| Crystal | Symmetry | System | lab value | Functional | Volume [Å³/atom] |
|---|---|---|---|---|---|
| KGd2CuSe4 | Cmcm | - | - | PBE+U | 26.8 |
| CoCu | R-3m, #166 | at 12 gigapascals | - | PBE | 10.8 |
| stishovite (SiO2) | P42/mnm, #136 | - | volume = 7.77 Å³/atom (diffraction) | PET-OMat-S (machine-learned potential) | 8.0 |
| SnSSe | P3m1 | +2.4% biaxial strain in the (0001) plane | - | CHGNet 0.3.0+D3(BJ) (machine-learned potential) | 23.8 |
| Zn2PBr | P-6m2 | - | - | r2SCAN | 21.9 |
| SrMgPt6O8 | Pm-3, #200 | - | - | LDA | 11.7 |
| AuAlC2O6 | R-3, #148 | - | - | LDA | 10.0 |
| HfZr5N6 | Cm | - | - | PET-MAD-S 1.6 (machine-learned potential) | 11.9 |
| ErHfC4 | Pmmm, #47 | +0.5% isotropic strain within the (010) plane | - | PBEsol | 10.1 |
| Hf2Ta3C5 | R-3m | at 3 GPa | - | PBE | 11.6 |
| MoCrAl | I4mm, #107 | - | - | optB88-vdW | 14.1 |
| ordered NbAs0.75P0.25 | C2, #5 | - | - | r2SCAN | 17.1 |
| NiAg11Sn3Sb | Pm, #6 | - | - | r2SCAN | 18.5 |
| cubic GeTe | - | - | volume = 27.27 Å³/atom (diffraction) | LDA | 25.4 |
| TiGeO4 | Cmmm, #65 | at 2.5 gigapascals | - | PBE | 10.2 |
| CdAl2HfO6 | P-3m1, #164 | - | - | PBEsol | 11.2 |
| B20 CoGe | - | at 8 gigapascals | - | r²SCAN+rVV10 | 11.5 |
| Sr3Ni6P2As4 | Immm, #71 | - | - | PBE | 17.5 |
| Pb2MgSe3 | P-3m1, #164 | - | - | PBE | 27.0 |
| rock-salt TaC | Fm-3m, #225 | - | volume = 11.04 Å³/atom (diffraction) | LDA | 10.7 |
| SrSc2PbO6 | P4/mmm | at 2 GPa | - | LDA | 13.0 |
| Ca3SiS | P3m1, #156 | - | - | PET-OMat-S (machine-learned potential) | 29.1 |
| NbC | F-43m, #216 | - | NbC (Fm-3m): volume = 11.16 Å³/atom (diffraction) | PBEsol | 13.8 |
| Cu2PbGeSe4 | I-4 | - | - | PET-OMat-S (machine-learned potential) | 26.0 |